First-principles data

r2SCAN gives Al$_6$VTa (space group No. 65) ((010) biaxial strain, ε = -1%) a lattice parameter along the a axis of 5.311 Å, a b of 16.12 Å, a c lattice constant of 8.297 Å, a D$_{calc}$ of 5.522 g/cc, a mean nearest-neighbor separation of 2.646 Å and a shortest center-to-vertex distance in the V coordination polyhedron of 2.640 Å.
PBEsol predicts that Sn$_3$Ag$_2$Ni$_2$ (space group No. 38) has a lattice parameter along the a axis of 3.922 Å, a b of 3.959 Å, a c lattice constant of 16.74 Å, a D$_{calc}$ of 8.809 g/cc and a mean nearest-neighbor separation of 2.681 Å.
r2SCAN predicts that CrNbF6 (space group P4/mmm) (no spin) has a lattice parameter along the a axis of 3.971 Å, a c lattice constant of 7.808 Å, a D$_{calc}$ of 3.491 g/cc and a mean nearest-neighbor separation of 1.966 Å.
In the lab, NiSrGe2 (Cmcm) shows a = 4.429, b = 17.42, c = 4.2 Å (single crystal, single-crystal X-ray diffraction, on the paper's own axes). r2SCAN gives NiSrGe$_2$ (space group No. 63) a lattice parameter along the a axis of 4.406 Å, a b of 17.16 Å, a c lattice constant of 4.178 Å, a D$_{calc}$ of 6.132 g/cc, a mean nearest-neighbor separation of 2.592 Å and a shortest center-to-vertex distance in the Ge coordination polyhedron of 2.380 Å.
HSE06 gives Zn$_3$S$_2$Se (space group No. 115) a lattice parameter along the a axis of 3.887 Å, a c lattice constant of 16.48 Å, a D$_{calc}$ of 4.525 g/cc and a mean nearest-neighbor separation of 2.373 Å.
r2SCAN gives Co$_5$RuMoW (space group No. 5) a lattice parameter along the a axis of 9.677 Å, a b of 8.904 Å, a c lattice constant of 6.571 Å, a D$_{calc}$ of 11.97 g/cc, a mean nearest-neighbor separation of 2.497 Å and a β (conventional cell) of 96.55 °.
PBEsol predicts that In$_4$Cu$_4$Pb$_3$Mg$_3$ (space group No. 12) (100% unlike-species pairs, C2/m ordering) has a lattice parameter along the a axis of 6.236 Å, a b of 6.130 Å, a c lattice constant of 15.36 Å, a D$_{calc}$ of 8.085 g/cc, a mean nearest-neighbor separation of 2.858 Å and a β (conventional cell) of 99.87 °.
When DyAuPb (F-43m) is measured, a = 6.728 Å (MgAgAs type, X-ray powder diffraction). PBEsol predicts that DyAuPb (space group F-43m) has a lattice parameter along the a axis of 6.777 Å, a D$_{calc}$ of 12.09 g/cc and a mean nearest-neighbor separation of 2.935 Å.
r2SCAN predicts that Ga$_2$Au$_2$HfMg$_2$ (space group No. 166) has a lattice parameter along the a axis of 4.364 Å, a c lattice constant of 23.55 Å, a D$_{calc}$ of 9.752 g/cc and a mean nearest-neighbor separation of 2.681 Å.
r2SCAN predicts that Ga$_2$CoHf$_6$ (space group No. 189) has a lattice parameter along the a axis of 7.709 Å, a c lattice constant of 3.317 Å, a D$_{calc}$ of 12.35 g/cc, a mean nearest-neighbor separation of 2.725 Å, a shortest center-to-vertex distance in the Co coordination polyhedron of 2.533 Å and a maximum first-shell Co–neighbour separation r$_{max}$ of 2.533 Å.
r2SCAN gives Zr2HgAl (space group P4/mmm) a lattice parameter along the a axis of 3.056 Å, a c lattice constant of 8.613 Å, a D$_{calc}$ of 8.463 g/cc and a mean nearest-neighbor separation of 2.985 Å.
Experiment gives P4S9 (P21/c) b = 12.637, c = 13.166 Å (X-ray diffraction, on the paper's own axes). Experiment gives unstrained P4S9 (phase not stated) a density of 2.08 g/cm³. r²SCAN+D3(BJ) gives tetraphosphorus nonasulfide (space group No. 14) (+2% uniaxial deformation along [100]) a lattice parameter along the a axis of 8.701 Å, a b of 12.46 Å, a c lattice constant of 13.14 Å, a D$_{calc}$ of 2.099 g/cc, a mean nearest-neighbor separation of 2.015 Å and a shortest center-to-vertex distance in the S coordination polyhedron of 1.911 Å.
r2SCAN gives CuScSSe (space group No. 12) a lattice parameter along the a axis of 13.97 Å, a b of 3.783 Å, a c lattice constant of 6.604 Å, a D$_{calc}$ of 4.641 g/cc, a mean nearest-neighbor separation of 2.393 Å and a β (conventional cell) of 115.8 °.
HSE06+D3 gives C$_8$H$_6$Te$_2$ (space group No. 14) (under 1.5 GPa pressure) a lattice parameter along the a axis of 9.476 Å, a b of 5.691 Å, a c lattice constant of 7.875 Å, a D$_{calc}$ of 2.989 g/cc, a mean nearest-neighbor separation of 1.238 Å and a shortest center-to-vertex distance in the H coordination polyhedron of 1.079 Å.
r2SCAN predicts that WMoO5 (space group Amm2) (at 2 GPa) has a lattice parameter along the a axis of 3.780 Å, a b of 3.736 Å, a c lattice constant of 12.97 Å, a D$_{calc}$ of 6.522 g/cc, a mean nearest-neighbor separation of 1.894 Å and a mean bond length between the W site and its 6 nearest neighbours of 1.940 Å.
r2SCAN predicts that Ta4AuC2As (space group P-6m2) (+1.6% biaxial strain in the (0001) plane) has a lattice parameter along the a axis of 3.312 Å, a c lattice constant of 12.47 Å, a D$_{calc}$ of 14.29 g/cc, a mean nearest-neighbor separation of 2.350 Å, a shortest center-to-vertex distance in the Ta coordination polyhedron of 2.200 Å and a maximum first-shell Ta–neighbour separation r$_{max}$ of 2.235 Å.